DFT results

At the PBE+D3(BJ) level, ZnSnO2 [P4mm, tetragonal] shows a theoretical band gap E_g of 1.46 eV.

According to GGA-PBEsol, Ga2PAs [Pmn21] (+2% biaxial strain in the (001) plane, other dimensions held) (remark: doubtful) has a static dielectric constant ε_0 of 15.1.

According to HSE06 hybrid DFT, ScIn3N4 [P3m1] (+0.8% biaxial strain in the (0001) plane) has a theoretical smallest direct gap of 1.579 eV.

At the PET-OMAD-S (machine-learned potential) level, Ti2Nb2MoN5 [Cm, monoclinic] (biaxial ε_∥ = +1.2%, (001) plane) shows a volume of 10.0 A^3/atom.

According to GGA-PBE, WC-type HfN has a N(E_F) of 0.906 states/eV per atom and a Fermi velocity averaged over the Fermi surface of 3.125 10⁵ m/s.

According to PBE+U, Rb2TlFeF6 [Fm-3m, cubic] has a largest atomic spin magnetic moment of 4.410 μ_B.

According to RPBE, Ti3MoRuCo [P4mm] (+1% biaxial strain in the (001) plane) has an electronic DOS in a window of about ±0.2 eV centered on the Fermi energy of 0.771 states/eV per atom, a spin polarization near E_F of -2.36 % and a largest atomic spin magnetic moment of 0.674 μ_B.

According to GGA-PBEsol, MgMnO2 [R-3m, rhombohedral] (remark: not the ground state) has a magnetic moment per atom of 1.25 μ_B/atom.

At the r2SCAN+D4 level, zincblende GaN (remark: without LO-TO splitting) shows a highest phonon wavenumber at q = 0 (without LO–TO splitting) of 554 cm-1. In the lab, GaN (F-43m) shows a highest zone-centre phonon of 552 cm⁻¹.

At the PET-OMAD-S (machine-learned potential) level, B3NP2 [P3m1] shows a single-crystal elastic constant C44 of 147.3 GPa, a Voigt-Reuss-Hill Poisson ratio ν_VRH of 0.207, a Vickers hardness (empirical model) of 21.81 GPa, a polycrystalline longitudinal elastic wave velocity v_l of 11.23 km s⁻¹, a speed of sound (shear waves, polycrystal) of 6.830 km s⁻¹ and a θ_D from elastic constants of 1054 K.

At the GGA-PBEsol level, SnSi4C5 [R3m] (+1.5% biaxial strain in the (0001) plane) shows a conduction-band effective mass of 0.36 m_e.

According to LDA (VWN), Ag2CoAl [P3m1, trigonal] (remark: doubtful) has a magnetic moment per atom of 0.23 μ_B/atom.

At the MACE-MPA-0 (machine-learned potential) level, LaY3O6 [Cm, monoclinic] (+0.8% uniaxial deformation along [001]) shows a volume of 14.6 A^3/atom.

According to PET-MAD-S 1.6 (machine-learned potential), ordered YMg1.5Zn2.5 [Amm2, orthorhombic] has a formation energy per atom of -0.20 eV/atom.

At the GGA-PBE level, CdAs [P6_3mc, hexagonal] shows a formation energy per atom of 0.17 eV/atom.

According to optB88-vdW, SnWS2Se2 [P3m1, trigonal] has a frequency of the lowest Γ-point optical mode (negative values denote imaginary frequencies) of 22.17 cm-1.